Calculated properties

Within HSE06, the (100) surface of Ti2Bi (I4/mmm) (8.1 Å film) is found to have a theoretical band gap E_g of 0.00 eV.
A (001) slab of Ni-Fe compound NiFe (I4_1/amd) (12.4 Å thick layer) was studied in HSE12s, where its theoretical band gap E_g equals 0.00 eV.
Within HSE06, face-centered cubic gold is found to have a theoretical band gap E_g of 0.00 eV. As measured, it has a band gap of 0 eV (a metal, no gap).
Within HSE06, a (10-10) slab of Ba-Pd-Ag-Ga compound BaPdAg2Ga4 (R-3m) (3.8 Å thick layer) is found to have a theoretical band gap E_g of 0.00 eV.
Within HSE06, orthorhombic perovskite YbVO3 (remark: doubtful) is found to have a theoretical band gap E_g of 0.94 eV.
the Sc-Ta-Nb compound ScTa6Nb2 (Immm) was studied in r²SCAN-L, where its theoretical band gap E_g equals 0.00 eV.
Within MS0, the Ta-Nb-Mo compound TaNb2Mo5 (Fmmm) is found to have a theoretical band gap E_g of 0.00 eV.
W4Se2STe5 (Cm) was studied in r²SCAN+rVV10, where its theoretical band gap E_g equals 0.78 eV.
Within r2SCAN, a (001) slab of radium palladium oxide (Ra2PdO3) (Immm) (20.2 Å thick layer) is found to have a theoretical band gap E_g of 0.18 eV.
Within PBEsol+DMFT, manganese ruthenium phosphide (MnRuP4) (P2/m) is found to have a theoretical band gap E_g of 0.00 eV.
The (100) surface of TaNb2Ru5 (Pbam) (13.5 Å film) was studied in BEEF-vdW, where its theoretical band gap E_g equals 0.00 eV.
Within r2SCAN, a (10-10) slab of titanium iridium phosphide (TiIrP) (P-62m) (10.7 Å thick layer) is found to have a theoretical band gap E_g of 0.00 eV.